Simulation summary

| compound | symmetry | system | theory | remark | maximum zone-center phonon frequency (no LO-TO splitting) [cm-1] | experiment |
|---|---|---|---|---|---|---|
| Nb1 Ni1 | P4/nmm, tetragonal | - | HSE06 | without LO-TO splitting | 258 | - |
| Co1 Ge2 | Pnnm, orthorhombic | - | PET-OMat-S (machine-learned potential) | without LO-TO splitting | 286 | - |
| Al5 N2 Sb3 | Imm2, orthorhombic | - | r2SCAN | without LO-TO splitting | 667 | - |
| ordered Rb₀.₅Cs₂.₅P | P3m1, trigonal | - | r2SCAN | without LO-TO splitting | 151 | - |
| Al1 Cu1 Ni1 Zr1 | F4̄3m, cubic | - | PET-OMAD-S (machine-learned potential) | without LO-TO splitting | 272 | - |
| Pt3 S6 Te2 Ti1 | P3m1, trigonal | - | rVV10 | without LO-TO splitting | 340 | - |
| Pb3 S5 Se1 Sn3 | Cm, monoclinic | (100) in-plane biaxial strain of +1.5%, no out-of-plane cell relaxation | MACE-MPA-0 (machine-learned potential) | without LO-TO splitting | 223 | - |
| Be1 Se1 | P4₂/mnm, tetragonal | ε_[001] = -2%, uniaxial | r2SCAN | without LO-TO splitting | 578 | Be1 Se1 (F-43m): highest zone-centre phonon 501 cm⁻¹ (film, Raman scattering) |
| Al1 Ir1 Rh1 Zn1 | F4̄3m, cubic | biaxially strained by -1.6% in the (110) plane | PBEsol | without LO-TO splitting | 344 | - |
| F6 Ga1 Li1 Tl2 | P3̄m1, trigonal | - | PET-MAD-S 1.6 (machine-learned potential) | without LO-TO splitting | 577 | - |
| Cd1 Mg1 S4 Zn2 | R3m, rhombohedral | uniaxially strained by -3.6% along [112̄0], zero transverse strain | r2SCAN | without LO-TO splitting | 402 | - |
| Al1 Ga1 O6 W1 | P3̄1c, trigonal | - | BEEF-vdW | without LO-TO splitting | 786 | - |
| Mg1 Se1 Te4 Zn4 | R3m, rhombohedral | 1 GPa | PBEsol | without LO-TO splitting | 302 | - |
| Mg1 Pd2 Zr1 | Fm3̄m, cubic | - | HSE12 | without LO-TO splitting | 262 | - |
| Al2 As3 In5 P4 | R3m, rhombohedral | (0001) in-plane biaxial strain of +2.4%, no out-of-plane cell relaxation | PET-OMAD-S+D3(BJ) (machine-learned potential) | without LO-TO splitting | 425 | - |
| Hf1 Pt2 Zn1 | P4/mmm, tetragonal | - | PET-MAD-S 1.6 (machine-learned potential) | without LO-TO splitting | 185 | - |